Computed values

Task: estimate the rMS-RPBEl result for Cs2BiSbTe4 (Pm) (2 + 2 superlattice).
Answer: mean atomic volume 42.0 Å³ per atom

Q: What does HSE give for barium strontium gold arsenide (BaSrAu2As2) (P-3m1) (1/1 superlattice)?
A: The theoretical electronic band gap is 0.00 eV.

Q: What does GGA-PBEsol give for the Ta-Nb-Cr compound TaNbCr4 (F-43m)?
A: The formation energy per atom is -0.08 eV/atom.

Task: estimate the GLLB-SC result for PbMgSeTe (P6_3mc).
Answer: hole conductivity effective mass (directional harmonic mean) 0.612 m_0

Q: What does r2SCAN+D3(BJ)-ATM give for δ-AuSn (P6_3/mmc)?
A: The mean atomic volume is 22.7 Å³ per atom.
Experiment gives AuSn (P63/mmc) a volume of 22.35 Å³/atom (diffraction).

Q: What does r²SCAN give for SrLaCuSTe2 (Cmcm)?
A: The mean atomic volume is 28.5 Å³ per atom.

Task: estimate the GGA-PBEsol result for K2CAs2 (C2/m).
Answer: hole conductivity effective mass (directional harmonic mean) 1.021 m_0

Q: What does GGA-PBEsol give for Cu2AlGaO4 (P2/c) (2 + 2 superlattice)?
A: The static dielectric constant ε0 is 10.1.

Task: estimate the r²SCAN result for Y2Si3Ge3 (C2/m) (2/2 superlattice).
Answer: crystal density 5.020 g cm⁻³, mean nearest-neighbour distance 2.536 angstrom, unit-cell parameter a 21.06 angstrom, unit-cell edge length b 3.926 angstrom, c lattice constant 7.681 angstrom and lattice angle β of the conventional cell 90.03 °

Q: What does PET-MAD-S 1.6 (machine-learned potential) give for SnO2 (P42/nmc)?
A: The mean atomic volume is 11.4 Å³ per atom.
Measurements on SnO2 (P42/mnm) find a volume of 11.92 Å³/atom (diffraction).

Task: estimate the r²SCAN result for the Mn-Ir-Pt compound MnIrPt2 (P4/mmm) (remark: not the ground state).
Answer: theoretical electronic band gap 0.00 eV

Task: estimate the DD-r2SCANH result for RbAlBiH (R3m).
Answer: theoretical electronic band gap 1.48 eV

Task: estimate the HSE result for the Mo-Fe-Co-Ir compound Mo2FeCoIr4 (Pmmm) (1/1 superlattice).
Answer: theoretical electronic band gap 0.00 eV

Q: What does HSE give for Ti2Ir2SiGe (Pmn2_1)?
A: The mean atomic volume is 14.7 Å³ per atom.

Task: estimate the PET-MAD-S 1.6 (machine-learned potential) result for aluminum nitride (AlN) (F-43m).
Answer: G_VRH 132.3 GPa, Young's modulus (Voigt–Reuss–Hill average) 322.6 GPa, second-order elastic constant C11 292.0 GPa, second-order elastic constant C12 141.5 GPa, second-order elastic constant C44 192.9 GPa and polycrystalline Poisson's ratio ν (Hill average) 0.220
In experiments on AlN (P63mc), the shear modulus is 131 GPa, the Young's modulus is 340 GPa (98% AlN ceramic) and the Poisson's ratio is 0.25 (ceramic, 298 K).

Q: What does r²SCAN give for the Pt-In-Ga compound Pt2In3Ga (Pn-3m)?
A: The mean atomic volume is 20.9 Å³ per atom.

Q: What does r²SCAN give for rock-salt KBr (Fm-3m)?
A: The static dielectric constant ε0 is 4.8.
In the lab, it shows a static permittivity of 4.9 (B1, 10^2 to 10^10 Hz).

Task: estimate the HSE result for Mg2TaPd3 (P4/mmm).
Answer: formation energy per atom -0.66 eV/atom

Task: estimate the r2SCAN+D3(BJ) result for a sheet of GaSe (two layers, parallel, Se over a deeper Se).
Answer: EA 3.78 eV

Q: What does vdW-DF-cx give for Cu3Au-type NbIr3?
A: The formation energy per atom is -0.64 eV/atom.

Q: What does LDA (VWN) give for Rh3Pt (I4/mmm)?
A: The electronic density of states near the Fermi level (within about 0.4 eV) is 1.529 states/eV per atom.

Task: estimate the optPBE-vdW result for an ultrathin sheet of InSb2Te4 (2L, parallel, top-layer Te over bottom-layer Sb).
Answer: bilayer binding energy 0.329 J/m^2

Q: What does PET-OMAD-S (machine-learned potential) give for Ca2Pb2AsP (P4mm)?
A: The formation energy per atom is -0.65 eV/atom.

Q: What does rMGGAC give for cesium potassium vanadium nitride (CsKV2N4) (F-43m)?
A: The theoretical electronic band gap is 1.27 eV.

Task: estimate the PET-MAD-S 1.6 (machine-learned potential) result for the Sr-Mg-Cu-Au compound Sr2Mg4CuAu (Amm2) (1/1 superlattice).
Answer: Debye temperature derived from elastic moduli 236.6 K

Q: What does MACE-MPA-0 (machine-learned potential) give for strontium lithium copper oxide (SrLiCuO2) (Imma) (1/1 superlattice)?
A: The compression modulus is 74 GPa.

Task: estimate the r²SCAN result for strontium calcium silver phosphide (SrCaAg2P2) (P-3m1).
Answer: second-order elastic constant C33 83.93 GPa, second-order elastic constant C44 33.41 GPa, polycrystalline Poisson's ratio ν (Hill average) 0.249, longitudinal sound speed in the polycrystalline material 4.798 km/s, transverse sound velocity vt of the polycrystalline aggregate 2.772 km/s and Debye temperature derived from elastic moduli 326.6 K

Q: What does r2SCAN-L give for YCoFeSiGe (Pmn21) (2 + 2 superlattice) (remark: doubtful: it includes the strain energy of another functional's geometry)?
A: The formation energy per atom is -0.59 eV/atom.

Task: estimate the GGA-PBEsol result for C15 ZrMn2 (Fd-3m).
Answer: formation energy per atom -0.23 eV/atom
Measurements on ZrMn2 (P63/mmc) find a formation enthalpy of -74.1 kJ/mol (powder, high-temperature direct synthesis calorimetry).

Q: What does GGA-PBEsol give for Cr4BC (P4/mbm) (2 + 2 superlattice)?
A: The electronic density of states near the Fermi level (within about 0.4 eV) is 0.839 states/eV per atom, the G_VRH is 176.3 GPa, the Young's modulus (Voigt–Reuss–Hill average) is 449.4 GPa, the polycrystalline Poisson's ratio ν (Hill average) is 0.275, the longitudinal sound speed in the polycrystalline material is 8.889 km/s and the transverse sound velocity vt of the polycrystalline aggregate is 4.956 km/s.

Q: What does HSE06+D3 give for an ultrathin sheet of nickel dioxide (NiO2) (two monolayers stacked with a 180° twist, oxygen above oxygen)?
A: The unit-cell parameter a is 2.760 angstrom, the mean nearest-neighbour distance is 1.847 angstrom, the thickness excluding van der Waals radii is 6.814 angstrom and the spacing d between monolayer centers in the bilayer is 4.945 angstrom.

Task: estimate the HSEsol result for an ultrathin sheet of tantalum diselenide (TaSe2) (bilayer, parallel stacking, Se over Se).
Answer: theoretical electronic band gap 0.00 eV